DFT results

Within PBE+D3(BJ), SnPtS4 (C2/m, monoclinic) (-1.5% biaxial strain in the (001) plane) is found to have an atomic volume of 20.0 Å^3/atom.

tantalum monophosphide (P-6m2, hexagonal) was studied in PBEsol, where its atomic volume equals 15.5 Å^3/atom.

Within SevenNet-0 (machine-learned potential), NbBGe2 (R3m, rhombohedral) (at 15 GPa) is found to have an atomic volume of 14.1 Å^3/atom.

Within PBE+D3(BJ), MoVS3Se (P3m1, trigonal) (+1.5% uniaxial strain along [1-100]) is found to have an atomic volume of 17.7 Å^3/atom.

Within r2SCAN+D3(BJ), NbW2ReS8 (Pmm2) (-1.6% biaxial strain in the (010) plane) is found to have an atomic volume of 17.4 Å^3/atom.

RbPbI2Br (Pmmm, orthorhombic) (at 1.5 GPa) was studied in optB88-vdW, where its atomic volume equals 41.2 Å^3/atom.

Within CHGNet 0.3.0 (machine-learned potential), cristobalite-type boron arsenate is found to have an atomic volume of 12.0 Å^3/atom. Experimentally, it has a volume of 11.26 Å³/atom (diffraction).

VNbN2 (P3m1, trigonal) (at 1.5 GPa) was studied in CHGNet 0.3.0 (machine-learned potential) (remark: doubtful: it relaxed to a cell whose proportions differ from the given one's by over 8%), where its atomic volume equals 12.0 Å^3/atom.

MnFe3B4 (Pm) was studied in MACE-MPA-0 (machine-learned potential), where its atomic volume equals 7.8 Å^3/atom.

Within rev-vdW-DF2, zinc-blende GaN (F-43m) is found to have an atomic volume of 11.6 Å^3/atom. Experimentally, GaN (P63mc) has a volume of 11.52 Å³/atom (diffraction).

zinc-blende Si0.5Ge0.5 (F-43m, cubic) was studied in revTPSS, where its atomic volume equals 21.5 Å^3/atom.

HfZrO4 (P21/m) (+0.5% uniaxial strain along [100]) was studied in PET-OMat-S (machine-learned potential), where its atomic volume equals 11.4 Å^3/atom.

Within PBE+D3(BJ), In2SeS (P-6m2) is found to have an atomic volume of 27.7 Å^3/atom.

LiCd3 (Fm-3m, cubic) (at 3 GPa) was studied in SevenNet-l3i5 (machine-learned potential), where its atomic volume equals 19.3 Å^3/atom.

Within LDA, GaGe2SbSe5 (P3m1, trigonal) is found to have an atomic volume of 22.1 Å^3/atom.

ordered AuTa0.5Nb0.5S3 (Pmc21, orthorhombic) was studied in MACE-MPA-0 (machine-learned potential) (remark: doubtful: it relaxed to a cell whose proportions differ from the given one's by over 8%), where its atomic volume equals 23.1 Å^3/atom.

TaVN2 (P3m1) (-3% uniaxial strain along [0001]) was studied in r2SCAN, where its atomic volume equals 11.2 Å^3/atom.

copper(I) gallium oxide (R3m, rhombohedral) (at 6 GPa) was studied in WC, where its atomic volume equals 11.5 Å^3/atom. Experiment gives CuGaO2 (R-3m) at ambient pressure a volume of 11.32 Å³/atom (diffraction).

In3Sb2As (C222, orthorhombic) was studied in LDA, where its atomic volume equals 31.9 Å^3/atom.

PbZnS2 (R-3m, rhombohedral) was studied in PBEsol, where its atomic volume equals 20.3 Å^3/atom.

Within SevenNet-l3i5+D3(BJ) (machine-learned potential), ordered Mg0.75Cd0.25F2 (Pmmm, orthorhombic) is found to have an atomic volume of 12.3 Å^3/atom.

Within PBEsol, ScCu2InO4 (P-3m1, trigonal) (+1.5% biaxial strain in the (0001) plane) is found to have an atomic volume of 13.3 Å^3/atom.

ordered W0.5Mo0.5S2 (P-6m2, hexagonal) was studied in rVV10, where its atomic volume equals 18.6 Å^3/atom.

TiPd6Ge3Si3 (P3m1, trigonal) was studied in MACE-MPA-0 (machine-learned potential) (remark: not the ground state), where its atomic volume equals 15.9 Å^3/atom.

Within SevenNet-l3i5 (machine-learned potential), HfTa5Ti4Si6 (Amm2) is found to have an atomic volume of 15.8 Å^3/atom.

Within PBE, cubic titanium(IV) oxide (Fm-3m, cubic) is found to have an atomic volume of 9.4 Å^3/atom. Experimentally, TiO2 (P42/mnm) has a volume of 10.40 Å³/atom (diffraction).

Within PBEsol, ordered Hf0.25Zr0.25Ti0.5O2 (C222, orthorhombic) (-1.6% uniaxial strain along [001]) is found to have an atomic volume of 12.6 Å^3/atom.

Within PET-OMat-S+D3(BJ) (machine-learned potential), ScCuTe2 (P3m1, trigonal) (+2% uniaxial strain along [11-20]) is found to have an atomic volume of 25.2 Å^3/atom.

Within PBE, orthorhombic indium(II) sulfide (at 2 GPa) is found to have an atomic volume of 23.2 Å^3/atom. When InS (Pnnm) at ambient pressure is measured, the volume is 23.29 Å³/atom (diffraction).

Within PBE, ordered HgS0.5Se0.5 (P3m1, trigonal) (-3% biaxial strain in the (0001) plane) is found to have an atomic volume of 27.9 Å^3/atom.

Within revPBE, Li2VNbO6 (R3, rhombohedral) is found to have an atomic volume of 10.7 Å^3/atom.

ordered Ba0.5Sr0.5TiO3 (P4/mmm, tetragonal) (+1% uniaxial strain along [001]) was studied in PBEsol, where its atomic volume equals 12.3 Å^3/atom.